First-principles data

crystal  symmetry  system  method  remark  result  measured
CoCN2  R-3m  -  r²SCAN  -  average volume per atom 8.9 Å^3/atom  CoCN2 (P63/mmc): volume = 10.49 Å³/atom (293 K, diffraction)
tetragonal AlAsO₄  I4̄  -  GGA-PBEsol  -  VRH shear modulus G 17.66 GPa; modulus of elasticity (Hill average) 41.64 GPa; elastic stiffness coefficient c11 55.03 GPa; elastic stiffness coefficient c12 -11.48 GPa; elastic stiffness coefficient c13 16.68 GPa  -
tetragonal YSc₂Ni₃ intermetallic  P4/mmm  using the YSc₂Pd₃ cell parameters  HSE  -  electronic DOS in a window of about ±0.2 eV centered on the Fermi energy 0.605 states/eV per atom  -
monoclinic Al₃InP₂Sb₂  Cm  -  r2SCAN+SOC  doubtful  hole effective mass (harmonic mean over directions) 0.234 mₑ  -